Simulation summary

BaIn2Se2Te2 (space group Cccm) was studied in r2SCAN, where its direction-averaged optical dielectric constant equals 6.317 and its isotropically averaged refractive index n(λ → ∞) equals 2.513.
Within PBEsol on HSE06 bands + spin-orbit coupling, ordered In0.5Ga0.5N (space group P-4m2) ((100)-plane biaxial strain: +2%) is found to have a μ_n (directional avg., T = 300 K) of 3368 cm²/(V s), an average electron mobility μ_e parallel to the strain plane at 300 K of 3314 cm²/(V s), a μ_e,⊥(300 K) along the strain-plane normal of 3474 cm²/(V s), a directionally averaged hole mobility at 300 K of 181.0 cm²/(V s), a μ_h (strain-plane average, 300 K) of 58.91 cm²/(V s) and a mobility of holes along the normal to the strained plane at T = 300 K of 425.2 cm²/(V s).
AlIn3S2Se4 (space group Cm) was studied in r2SCAN (remark: without LO-TO splitting), where its ω_max(Γ) equals 472 cm-1.
RhPTe (space group P213) was studied in PBEsol+DMFT, where its max. long-lived d moment (PM state) equals 0.000 μB and its largest instantaneous d-shell magnetic moment equals 1.166 μB.
Within r2SCAN, Mo2Si (space group P-62m) is found to have a density of states within about 0.2 eV of the Fermi energy of 0.564 states/eV per atom.
LaAlSb2S6 (space group R3m) was studied in rVV10, where its electron effective mass m* equals 0.32 m_0.
β-SrHN was studied in GW (G0W0 from PBE), where its calculated band gap equals 3.25 eV.
Within r2SCAN+rVV10, alpha-GeSe (space group Pnma) is found to have a cell length a of 11.01 Å, a cell length b of 3.804 Å, a unit cell dimension c of 4.538 Å, a ρ of 5.299 g/cc, a mean distance to the closest neighbouring atom of 2.555 Å and a shortest Se–X distance (X in the first shell) of 2.555 Å. As measured, GeSe (Pnma) has a = 4.44, b = 3.86, c = 10.81 Å (orthorhombic layered, on the paper's own axes) and a density of 5.6 g/cm³ (orthorhombic, 298 K).
Within PBEsol, Rb2ScInI4Br2 (space group P-1) is found to have a Voigt–Reuss–Hill shear modulus of 5.45 GPa, a Hill-averaged Young's modulus of 14.47 GPa, a maximum zone-centre phonon frequency ω_max of the modelled cell of 237.9 cm-1, a ΔE_mix vs. R-3 Rb2ScInI6 and R-3 Rb2ScInBr6 of -6.797 meV atom⁻¹, a ν_H of 0.327 and a longitudinal wave velocity of the polycrystalline aggregate of 2.263 km s⁻¹.
Rb2PdF5 (space group P4/mmm) ((100)-plane biaxial strain: -2.4%) was studied in MS0, where its density of states within about 0.2 eV of the Fermi energy equals 0.059 states/eV per atom.
Within PBEsol, MgCd2ZnTe4 (space group R3m) is found to have a calculated direct gap E_g,dir of 0.938 eV.
ScTiN (space group P-6m2) was studied in PBEsol, where its volume per atom equals 13.5 Å^3/atom.
Within r2SCAN, MgAgCu2 (space group I-4m2) is found to have a basal-plane ρλ of 8.191 10⁻¹⁶ Ω m² and a ρ_0 × λ (∥ c) of 7.503 10⁻¹⁶ Ω m².
WHfMo2S8 (space group P-6m2) was studied in LDA (VWN), where its density of states within about 0.4 eV of the Fermi energy equals 0.109 states/eV per atom.
NaLiTeO4 (space group I-4) (uniaxial strain ∥ [110]: +0.8%) was studied in revTPSS, where its calculated band gap equals 3.29 eV.
Within PBEsol, K2CdSiSe4 (space group I-42m) (cell parameters taken from Ag2CdSiSe4) is found to have a lowest zone-center optical phonon frequency (negative if imaginary) of -74.01 cm-1.
Within optB86b-vdW, Mg2In2O5 (space group R3m) (uniaxial strain ∥ [0001]: +3%, transverse dimensions constant) is found to have a calculated direct gap E_g,dir of 1.654 eV.
Within HSE06, ilmenite-type LN is found to have a ρ of 4.415 g/cc, a mean distance to the closest neighbouring atom of 1.930 Å, a cell length a of 5.194 Å, a unit cell dimension c of 14.28 Å and a minimum pair distance r_min around Nb sites of 1.875 Å. Experiment gives it a = 5.212, c = 14.356 Å (powder, Powder X-ray Rietveld refinement). Experiment gives LiNbO3 (R3c) a density of 4.63 g/cm³ (single crystal).
Within r2SCAN, MgAgZn2 (space group P4/mmm) is found to have a calculated band gap of 0.00 eV.
Fe6IrRh2Au3 (space group C2/m) was studied in r2SCAN, where its enthalpy of formation equals -0.03 eV per atom.
SnGeSi4 (space group P3m1) (pressurized to 2 GPa) was studied in r2SCAN, where its cell length a equals 3.970 Å, its unit cell dimension c equals 9.770 Å, its ρ equals 3.782 g/cc, its mean distance to the closest neighbouring atom equals 2.392 Å, its shortest Si–X distance (X in the first shell) equals 2.326 Å and its largest Si–ligand distance in the first coordination shell equals 2.569 Å.
Within r2SCAN, BaRh2AsP (space group I4mm) is found to have a cell length a of 3.987 Å, a unit cell dimension c of 12.96 Å, a ρ of 7.239 g/cc and a mean distance to the closest neighbouring atom of 2.569 Å.
Li3Ag2AuF6 (space group C2/m) was studied in HISS+SOC, where its calculated band gap equals 3.87 eV.
molybdenum diphosphide (space group C2/m) was studied in PBEsol, where its density of states within about 0.2 eV of the Fermi energy equals 0.223 states/eV per atom, its Voigt–Reuss–Hill shear modulus equals 126.5 GPa, its Hill-averaged Young's modulus equals 312.3 GPa, its ν_H equals 0.234, its longitudinal wave velocity of the polycrystalline aggregate equals 7.719 km s⁻¹ and its shear sound speed (polycrystalline) equals 4.549 km s⁻¹.
Al5P2Sb2As (space group P1) was studied in PET-MAD-S 1.6 (machine-learned potential), where its volume per atom equals 24.3 Å^3/atom.
Zn3CdGa2P2N8 (space group P1) was studied in HSE06 (remark: without LO-TO splitting), where its ω_max(Γ) equals 962 cm-1.
Within PBEsol+SOC, CsRbKSb (space group F-43m) is found to have a calculated band gap of 0.85 eV.
LuInN2 (space group I41/amd) was studied in PET-OMAD-S (machine-learned potential), where its Voigt–Reuss–Hill shear modulus equals 112.6 GPa, its Hill-averaged Young's modulus equals 269.6 GPa, its elastic stiffness c11 equals 231.5 GPa, its elastic stiffness c12 equals 63.38 GPa, its elastic stiffness c13 equals 119.5 GPa and its elastic stiffness c33 equals 308.6 GPa.
Within HSE06, strontium gallate (space group P21) is found to have a lowest zone-center optical phonon frequency (negative if imaginary) of 64.42 cm-1.
Ta2CoRu5 (space group I4/mmm) was studied in MACE-MPA-0 (machine-learned potential) (remark: without LO-TO splitting), where its ω_max(Γ) equals 230 cm-1.
LaYTe2F2 (space group P2/m) was studied in HSE06, where its average distance from La to its 6 nearest neighbors equals 2.831 Å and its average distance from Y to its 6 nearest neighbors equals 2.738 Å.
ZrPtSSe3 (space group P3m1) was studied in HSE06+D3(BJ), where its enthalpy of formation equals -1.08 eV per atom.